Computed values

At the r²SCAN level, In2GaBP4 (Aem2, #39) shows an atomic volume of 20.2 A^3/atom.
At the MACE-MPA-0 (machine-learned potential) level, MgVO3 (Cmcm, #63) (+1.6% biaxial strain parallel to (100)) shows an atomic volume of 15.0 A^3/atom. Experiment gives unstrained MgVO3 (Cmmm) a volume of 13.88 Å³/atom (diffraction).